Computed values

formula & space group & system & functional & result & measured \\
\hline
TaTiW5Mo & R3m & - & r²SCAN & crystal density 16.03 g/cm³; mean nearest-neighbour distance 2.724 Å; cell length a 4.504 Å; c-axis lattice parameter 22.00 Å; average Ti-site bond length (8 nearest neighbors) 2.767 Å & - \\
skutterudite EuOs4Sb12 & - & ε_[111] = +3%, uniaxial & GGA-PBE & cell length a 9.471 Å; crystal density 9.290 g/cm³; mean nearest-neighbour distance 2.707 Å; minimum distance from Sb to its nearest neighbors 2.655 Å; longest center-to-vertex distance in the Sb coordination polyhedron 3.039 Å; mean transverse normal strain -0.920 % & unstrained EuOs4Sb12 (Im-3): a = 9.319 Å (X-ray diffraction) \\
Pb3HfNb2O9 & Cmmm, no. 65 & - & DFT-LDA & theoretical E_gap 0.00 eV & - \\
In3Ga2AlN6 & P3m1, no. 156 & ε_[11-20] = -1.5%, uniaxial & GGA-PBEsol & energy difference ΔE with respect to the unstrained lattice 1.931 meV per atom; uniaxial stress (tension positive) -3.030 GPa & - \\